DFT results

crystal; space group; system; experiment; functional; result
LaLuO3; Pnma; under uniaxial strain of +3% in the [001] direction, other dimensions fixed; LaLuO3 (Pnma): optical gap = 5.6 eV (at an unstated temperature, on a single crystal); SCAN; theoretical electronic band gap 4.67 eV
AlN; -; [0001] axis strained uniaxially by +1.6%; unstrained AlN (P63mc): volume = 10.43 Å³/atom (diffraction); r²SCAN; mean atomic volume 10.5 Å³/atom
trigonal Se; P3221; -1% uniaxial strain along [0001]; unstrained Se (P3121): band gap = 1.8 eV (298 K); PBEsol+D3(BJ); theoretical electronic band gap 0.45 eV
HfTiSe4; I41/amd; -; -; HSE; theoretical electronic band gap 1.54 eV